First-principles data

| Crystal | Space group | Case | Functional | Calculated bandgap energy [eV] | experiment |
|---|---|---|---|---|---|
| SrMg6Al2 | P4/mmm | - | HSE06 | 0.00 | - |
| ZnCd2SSe2 | No. 44 | - | LDA | 0.48 | - |
| MgZn2Ga3 | Cmmm | - | r2SCAN | 0.00 | - |
| GaAl3C2O2 | No. 42 | uniaxial [010] strain of +1.6% | HISS | 2.58 | - |
| SnGe7Si4 | No. 1 | biaxially strained by +0.8% in the (001) plane | HSE06 | 0.77 | - |
| In3Ga5As8 | R3m | - | r2SCAN | 0.22 | - |
| TaPtAl2 intermetallic | No. 65 | - | AM05 | 0.00 | - |
| Zn3Mg3S2Se4 | No. 8 | uniaxial [010] strain of -1% | TASK | 3.65 | - |
| indium aluminum phosphide (In3Al2P5) | No. 119 | biaxially strained by -2% in the (001) plane | HSE06 | 2.09 | In3Al2P5 (alloy, P63mc): band gap = 2.23 eV (nanostructure, 300 K, photoluminescence) |
| Ag2TeI4 | No. 87 | biaxially strained by -1.6% in the (100) plane | LDA | 1.40 | - |
| cesium potassium selenide (CsKSe) | No. 216 | using the CsKS cell parameters | LDA | 1.88 | - |
| VInO2 | R-3m | - | WC | 0.00 | - |
| cubic double perovskite NbAlSr2O6 | - | biaxially strained by -1% in the (110) plane | r2SCAN | 3.47 | - |
| SnGa2GeSe2 | No. 8 | - | HISS | 0.00 | - |
| zinc blende MgTe | - | uniaxial [001] strain of +2.4% | r2SCAN | 3.04 | unstrained MgTe (zincblende, F-43m): band gap = 3.4 eV (direct, low temperature) |
| Sc2Zr2Cu | I4/mmm | - | HSE06 | 0.00 | - |